PET-MAD-S 1.6 (machine-learned potential) predicts that YScCTe (P6_3mc, #186) has a bulk elastic modulus of 89 GPa.
LDA gives Al4NAs3 (Pmm2, #25) (constrained to the Ga4NAs3 lattice) a density of electronic states g(E) within roughly 0.2 eV on either side of the Fermi level of 0.036 states/eV per atom.
MACE-MPA-0 (machine-learned potential) gives La3P2Se (Immm, #71) a lowest zone-centre optic mode frequency (negative when imaginary) of 84.60 1/cm.
r2SCAN predicts that Nb6VPt (Pm-3, #200) has a calculated E_gap of 0.00 eV.
vdW-DF-cx predicts that Ca2CuO3 (Immm) (+2% biaxial strain in the (100) plane) has an atomic volume of 12.8 Å³/atom. In the lab, unstrained Ca2CuO3 (Immm) shows a volume of 12.56 Å³/atom (diffraction).
LDA gives Bi3AlO (Pm-3m, #221) a density of electronic states g(E) within roughly 0.2 eV on either side of the Fermi level of 0.611 states/eV per atom, a C11 of 109.6 GPa, a C12 of 49.22 GPa and a C44 of -7.73 GPa.
PBEsol gives YPd6Ga (P4/mmm, #123) a ρ(300 K) of 25.8 micro-ohm cm.
AM05 predicts that Sr2GaO4 (I4/mmm) (remark: doubtful: the average over energy may be far from the value at the Fermi level itself, and can even change the other way) has a density of electronic states g(E) within roughly 0.2 eV on either side of the Fermi level of 1.349 states/eV per atom.